Within DD-RSH-CAM, Na2InAlSe4 (I-4) is found to have a computed lowest direct band-gap energy E_dir of 3.709 eV.
Within DD-r²SCANH, SrZrSO6 (P312) ([11-20]–[0001] shear strain: +2.4%) is found to have a computed lowest direct band-gap energy E_dir of 5.448 eV.
Within hybrid DFT (HSE06), KYF4 (P4/mmm) is found to have a computed lowest direct band-gap energy E_dir of 9.183 eV.
B6Sb5P (P31m) ([11-20]–[0001] shear strain: +3%) was studied in hybrid DFT (HSE06), where its computed lowest direct band-gap energy E_dir equals 1.642 eV.
Within evGW@r²SCAN, InAl3P2Sb2 (Cm) (under biaxial strain of -1% in the (001) plane) is found to have a computed lowest direct band-gap energy E_dir of 1.931 eV.
Within DFT (PBEsol), Al2B3N5 (R3m) (under biaxial strain of -0.75% in the (0001) plane) is found to have a computed lowest direct band-gap energy E_dir of 3.449 eV.
LiZrPtTl (F-43m) was studied in DFT (PBEsol), where its computed lowest direct band-gap energy E_dir equals 1.645 eV.
InGa2P3 (P3m1) was studied in DD-PBE0, where its computed lowest direct band-gap energy E_dir equals 1.504 eV.
Within hybrid DFT (HSE06), NaBaSb (P4/nmm) is found to have a computed lowest direct band-gap energy E_dir of 1.157 eV.
wurtzite-stannite Cu2CdSiSe4 (uniaxial strain ∥ [100]: +1%) was studied in DD-PBE0, where its computed lowest direct band-gap energy E_dir equals 1.292 eV.
Al2Sn4O11 (P-1) was studied in HSE06+D3(BJ), where its computed lowest direct band-gap energy E_dir equals 4.216 eV, its G_VRH equals 73.03 GPa, its isotropic Young's modulus in the Voigt–Reuss–Hill (VRH) scheme equals 190.6 GPa and its ν_VRH equals 0.305.
LiScNiPb (F-43m) was studied in DD-RSH-CAM, where its computed lowest direct band-gap energy E_dir equals 0.865 eV.
Within DFT (PBEsol), Rb2CdF4 (I4/mmm) is found to have a computed lowest direct band-gap energy E_dir of 4.808 eV.
Within hybrid DFT (HSE06), ScInAl2N4 (P2/m) (at 2 GPa) is found to have a computed lowest direct band-gap energy E_dir of 3.175 eV.
K2NiF4-type Rb2ZnF4 (I4/mmm) was studied in HSEsol, where its computed lowest direct band-gap energy E_dir equals 7.755 eV.
cubic CaZrF6 (Fm-3m) (+2.4% biaxial strain in the (001) plane, other dimensions held) was studied in DD-RSH-CAM, where its computed lowest direct band-gap energy E_dir equals 14.28 eV.
CdB2GeO6 (R-3) was studied in r²SCAN+rVV10, where its computed lowest direct band-gap energy E_dir equals 4.645 eV.
Within hybrid DFT (HSE06), magnesium carbodiimide (MgCN2) (R-3m) is found to have a computed lowest direct band-gap energy E_dir of 5.931 eV.
Within hybrid DFT (HSE06), HgBe4STe4 (R3m) is found to have a computed lowest direct band-gap energy E_dir of 1.165 eV and a harmonic mean of the directional hole effective masses of 0.358 m₀.
YAuO2 (R-3m) was studied in EV93, where its computed lowest direct band-gap energy E_dir equals 3.012 eV.
Within HISS, chalcopyrite cadmium tin diarsenide (under biaxial strain of -0.5% in the (100) plane) is found to have a computed lowest direct band-gap energy E_dir of 0.653 eV, a strain energy per atom of 0.374 meV/atom and an average in-plane stress (tensile positive) of -0.418 GPa. When unstrained CdSnAs2 (chalcopyrite, I-42d) is measured, the band gap is 0.26 eV (0 K).
Within GW (G₀W₀@HSE06), h-boron nitride (P63/mmc) ([0001]–[1-100] shear strain: +3%) is found to have a computed lowest direct band-gap energy E_dir of 6.938 eV. When BN (hexagonal (layered), P63/mmc) is measured, the smallest direct gap is 6.42 eV (film, 300 K, photocurrent excitation spectroscopy).
RbGeSbBr6 (P312) was studied in DFT (PBEsol), where its computed lowest direct band-gap energy E_dir equals 2.624 eV.
Within DFT (PBEsol), LiGaO2 (R-3m) is found to have a computed lowest direct band-gap energy E_dir of 2.884 eV. Experimentally, LiGaO2 (Pna21) has a band gap of 5.6 eV (powder, optical band gap).